Calculated properties

- triclinic Ga2Ag2SSe3 (space group P1): r2SCAN meta-GGA volume 23.9 Å³/atom
- tetragonal ordered Hf0.75Ti0.25O2 (space group P-4m2): SevenNet-0 (machine-learned potential) volume 11.0 Å³/atom
- PbZn4Se2Te3 (space group C2/m), at 1.5 GPa: DFT (PBEsol) volume 22.2 Å³/atom
- Na2O (space group P63/mmc): DFT (PBEsol) volume 22.2 Å³/atom [experiment: Na2O (Fm-3m): volume 14.25 Å³/atom (diffraction)]
- orthorhombic ordered Sn0.6Si0.4 (space group Imma): SCAN+rVV10 volume 28.2 Å³/atom
- monoclinic KO3Cl: PET-MAD-S 1.6 (machine-learned potential) volume 17.1 Å³/atom [experiment: volume 17.05 Å³/atom (diffraction)]
- Sc2GaSb (space group Cmcm): r2SCAN meta-GGA volume 22.8 Å³/atom
- rhombohedral SnIn2Cu2Sb (space group R3m): MS-B86bl volume 21.7 Å³/atom